| formula | space group | case | theory | result | experimental value |
|---|---|---|---|---|---|
| NbSe2 | P63/mmc | sheet, 4 layers | PBE+D3(BJ) | work function 5.6 eV | NbSe2 (P63/mmc): work function 5.9 eV |
| BP | P6_3/mmc | sheet, thickness 1 layer | rev-vdW-DF2 | cleaving energy 0.4 J m⁻² | - |